Simulation summary

Cs2AgSbI6 (P4/mmm, No. 123), under uniaxial strain of -2.25% in the [110] direction / PBE / volume per atom: 45.3 Å³ per atom
YAl3O6 (R3, No. 146) / MACE-MPA-0 (machine-learned potential) / volume per atom: 9.9 Å³ per atom
HfZr2CN2 (C2/m, No. 12), (001) biaxial strain, ε = +0.5% / PET-OMat-S (machine-learned potential) / volume per atom: 12.4 Å³ per atom
marcasite-type OsP2, under uniaxial strain of +1% in the [100] direction / r2SCAN / volume per atom: 14.8 Å³ per atom; vs experiment: unstrained OsP2 (Pnnm): volume 14.64 Å³/atom (diffraction)
wurtzite SiC, (0001) biaxial strain, ε = +1.5% / PBEsol / volume per atom: 10.7 Å³ per atom; vs experiment: unstrained SiC (P63mc): volume 10.34 Å³/atom (diffraction)
corundum-type Ti2O3 (R-3c) / PBE / volume per atom: 10.5 Å³ per atom; vs experiment: volume 10.44 Å³/atom (diffraction)
ordered Cd0.75Zn0.25Se (Cm, No. 8), (010) biaxial strain, ε = -1% / Stillinger-Weber (force field) / volume per atom: 26.0 Å³ per atom
Ca3Pd2Ni2Bi8 (Pbam, No. 55) / PBE / volume per atom: 25.8 Å³ per atom
CdAgPO4 (Cmcm, No. 63) / PBEsol / volume per atom: 12.4 Å³ per atom
ordered W0.75Mo0.25O3 (I4mm, No. 107), under 6 GPa pressure / PET-MAD-S 1.6 (machine-learned potential) / volume per atom: 13.4 Å³ per atom
wurtzite ZnO (P63mc), +3% uniaxial strain along [0001] / LDA / volume per atom: 11.4 Å³ per atom; vs experiment: unstrained ZnO (P63mc): volume 11.80 Å³/atom (diffraction)
VTaSiN (R3m, No. 160), under 1.5 GPa pressure / PBE / volume per atom: 12.6 Å³ per atom